Simulation summary

B2 YIr (space group Pm-3m) by r2SCAN -> ΔEf -0.86 eV atom⁻¹ [measured: formation enthalpy -132 kJ/mol (powder, direct synthesis calorimetry at 1473 K)]
Fe3Al (space group Fm-3m) by vdW-DF3-opt2 -> ΔEf -0.19 eV atom⁻¹ [measured: formation enthalpy -78 kJ/mol (assessed experimental data)]
Cu2O(SO4) (space group C2/m) by r2SCAN+rVV10 -> mean atomic volume 11.7 Å^3/atom [measured: volume 11.94 Å³/atom (diffraction)]
cubic GaP by HSEsol -> zone-centre transverse optical phonon frequency 371 cm⁻¹ [measured: zone-centre TO phonon 366 cm⁻¹ (zincblende, 298 K)]